Simulation summary

Crystal	Space group	System	lab value	Method	Remark	V/N [A^3/atom]
BiLiO3	R-3c	-	-	LDA	-	12
FeNaO2	R-3m	nonmagnetic calculation	FeNaO2 (Pna21): volume 13.60 Å³/atom (diffraction)	LDA	-	9
TiMoSi4	F222	-	-	PET-OMAD-S (machine-learned potential)	-	13
B2FeNi	Pmn2_1	-	-	PET-MAD-S 1.6 (machine-learned potential)	-	8
Ni3Zn	Pm-3m	-	-	PBEsol	-	11
GeSSe	P21/m	-	-	PBE+D3(BJ)	-	21
BiNa3O4	Cmmm	-	BiNa3O4 (P2/c): volume 13.08 Å³/atom (diffraction)	PBE	-	14
AlMg14Sb	P-6m2	ε_biax = -3.6% in the (10-10) plane	-	BLYP	-	22
N4Nb3Ta	P-6m2	[0001] axis strained uniaxially by +1.5%	-	optB86b-vdW	-	11
NaScRu2O6	I-42m	-	-	SevenNet-l3i5 (machine-learned potential)	-	11
Cs2F4I2Pd	C2/m	[010] axis strained uniaxially by -1%	-	PBE	doubtful: the cell may not be fully relaxed	32
Ge2Si	Cmcm	-	-	PBE	-	23